Compound, Space group, measured, Theory, Volume per atom [Å^3/atom]
manganese titanium oxide (MnTi₂O₅), C2/c, -, r2SCAN+U, 11.0
BCo₄Ge, Pnma, -, r2SCAN meta-GGA, 10.3
La-Mg-Cu compound La₃MgCu₂, P4/mmm, -, r2SCAN meta-GGA, 26.7
Sc2AlCrS6, R3, -, r2SCAN meta-GGA, 19.1
Dy-Zn compound DyZn₅, P6/mmm, volume = 17.75 Å³/atom (diffraction), r2SCAN meta-GGA, 16.4
yttrium tin nitride (Y₃SnN), Cmcm, -, r2SCAN meta-GGA, 22.7
barium palladium gold silicide (Ba₂Pd₆AuSi), C2/m, -, r2SCAN meta-GGA, 21.8
CsMg4BiSb2, P4/mmm, -, r2SCAN+rVV10, 32.3
K4SbBr, C2/c, -, r2SCAN+rVV10, 46.3
Ca-Pd-Au compound Ca₆Pd₂Au, Immm, -, r2SCAN meta-GGA, 28.4
C₁₅H₁₄FNO₂, P1̄, -, r2SCAN+rVV10, 9.1
YbCu2Ge2, I4/mmm, -, r2SCAN meta-GGA, 16.7
Hf5Al3C, P63/mcm, -, r2SCAN meta-GGA, 18.0
scandium tantalum germanide (Sc₂Ta₃Ge₄), P2₁/c, -, r2SCAN meta-GGA, 17.4
lithium silver aluminum fluoride (LiAg₂AlF₆), Fm3̄m, -, r2SCAN meta-GGA, 11.1
lanthanum ytterbium silicide (La₂YbSi₂), P4/mbm, -, r2SCAN meta-GGA, 27.2